Experiment gives unstrained CuSe (P63/mmc) a volume of 19.31 Å³/atom (diffraction). When klockmannite CuSe (P63/mmc) (+2.4% biaxial strain in the (0001) plane) is calculated with DFT (LDA), the average volume per atom is 19.6 Å³/atom.